Calculated properties

Task: estimate the HSE06 hybrid DFT result for Rb2Sr2AsSb (space group P4mm).
Answer: theoretical min. direct gap 1.677 eV

Task: estimate the HISS result for YSc3In2N6 (space group P3m1) (+4.5% biaxial strain in the (10-10) plane).
Answer: theoretical min. direct gap 2.417 eV, energy relative to the unstrained structure 61.78 meV per atom and average in-plane normal stress (+ tensile, − compressive) 16.61 GPa

Task: estimate the GGA-PBEsol result for AgCd2GaTe4 (space group I-42m) (+1% biaxial strain in the (001) plane, other dimensions held).
Answer: theoretical min. direct gap 0.377 eV

Q: What does r2SCAN meta-GGA give for Sc₃CuO₆ (space group P1̄)?
A: The theoretical min. direct gap is 1.167 eV.

Task: estimate the r²SCAN+D4 result for Cs2Cd2F4BrCl (space group I4mm).
Answer: theoretical min. direct gap 3.639 eV

Task: estimate the RS-DDH result for ordered Al₀.₅Sc₀.₅N (space group C2/m) ((100) plane strained biaxially by +3%, remaining dimensions unchanged).
Answer: theoretical min. direct gap 2.412 eV

Task: estimate the evGW@r²SCAN result for Ga2Sb2TeS3Se2 (space group P1) (on the lattice of Ga2Al2TeS3Se2).
Answer: theoretical min. direct gap 1.146 eV

Task: estimate the MS0 result for Li4Sr3SnSiN6 (space group Cm).
Answer: theoretical min. direct gap 2.575 eV

Q: What does HSE06 hybrid DFT give for AlInGa2S4Se2 (space group P1) (+0.8% uniaxial strain along [010])?
A: The theoretical min. direct gap is 1.794 eV, the energy relative to the unstrained structure is 0.209 meV per atom and the longitudinal stress in uniaxial tension (+) or compression (−) is 0.342 GPa.

Task: estimate the DD-r²SCANH result for CdGa₄P₄Se (space group R3m) (under uniaxial strain of -0.5% in the [0001] direction).
Answer: theoretical min. direct gap 2.298 eV

Task: estimate the DD-RSH-CAM result for BeZnGe₂As₄ (space group I4̄) (+6.75% shear, axes [100] and [001]).
Answer: theoretical min. direct gap 1.157 eV

Task: estimate the HSE06 hybrid DFT result for ordered In₀.₂Ga₀.₂Al₀.₆P (space group R3m).
Answer: theoretical min. direct gap 2.203 eV

Task: estimate the HSE06 hybrid DFT result for NaCd₂InSe₂S₂ (space group Fmm2).
Answer: theoretical min. direct gap 2.188 eV

Task: estimate the GFN1-xTB (tight binding) result for WMo3SSe7 (space group P3m1) (remark: doubtful: it relaxed to a cell whose proportions differ from the given one's by over 8%).
Answer: theoretical min. direct gap 0.749 eV

Q: What does r2SCAN meta-GGA give for ordered Rb₀.₅K₀.₅CdAs (space group P4mm)?
A: The theoretical min. direct gap is 0.631 eV.

Task: estimate the HSE06 hybrid DFT result for Pb2Cd2S3Te (space group Pm).
Answer: theoretical min. direct gap 2.062 eV and directionally averaged hole effective mass (harmonic mean) 0.627 mₑ

Task: estimate the PBEsol+D3(BJ) result for NaKSe (space group F4̄3m).
Answer: theoretical min. direct gap 1.846 eV

Experiment gives BN (hexagonal (layered), P63/mmc) a smallest direct gap of 6.42 eV (film, 300 K, photocurrent excitation spectroscopy).
Q: What does HSE06 hybrid DFT give for c-BN (under uniaxial strain of -1% in the [001] direction)?
A: The theoretical min. direct gap is 10.42 eV.

Q: What does r²SCANh give for MgPb₂S₃ (space group Immm)?
A: The theoretical min. direct gap is 2.070 eV.

In the lab, Cs3Bi2Cl9 (Pnma) shows a smallest direct gap of 4.42 eV (295 K, continuum onset).
Q: What does HSE06 hybrid DFT give for trigonal Cs₃Bi₂Cl₉?
A: The theoretical min. direct gap is 4.038 eV.

Q: What does r2SCAN meta-GGA give for SrGaAlTeSe3 (space group Aem2) (on the lattice of SrInAlTeSe3)?
A: The theoretical min. direct gap is 1.795 eV.

As measured, unstrained AgAlSe2 (I-42d) has a band gap of 2.7 eV (powder, diffuse reflectance).
Task: estimate the mBJ+SOC result for AgAlSe₂ (space group P4̄m2) (biaxially strained by -1.2% in the (001) plane).
Answer: theoretical min. direct gap 1.858 eV

Task: estimate the GLLB-SC result for Al₂BAs₃ (space group P3m1).
Answer: theoretical min. direct gap 0.778 eV

Task: estimate the HSE06 hybrid DFT result for Ag2CdSiSe3Te (space group Cm).
Answer: theoretical min. direct gap 1.251 eV